Computed values

1. Ag1 Ba1 Ga3 [I4mm]: PET-OMAD-S (machine-learned potential) volume 22.2 Å³/atom
2. BeS [P-3m1], -3% biaxial strain in the (0001) plane: r2SCAN+D3(BJ) volume 14.8 Å³/atom
3. Hf1 P2 Pd2 [P-3m1]: LDA volume 15.7 Å³/atom
4. La2 Sb1 [P4/nmm]: r2SCAN volume 33.5 Å³/atom; vs observed: La2 Sb1 (I4/mmm): volume = 32.32 Å³/atom (diffraction)
5. Al1 Co1 Ir1 Ti1 [F-43m], at p = 16 GPa: HSE06 volume 12.6 Å³/atom
6. Al4As3Bi [Amm2]: PBEsol volume 24.9 Å³/atom
7. C4 Co4 Lu1 Y3 [I-42m]: MACE-MPA-0 (machine-learned potential) volume 14.9 Å³/atom
8. Al1 C2 Ta2 Ti1 [P63/mmc]: LAK volume 13.2 Å³/atom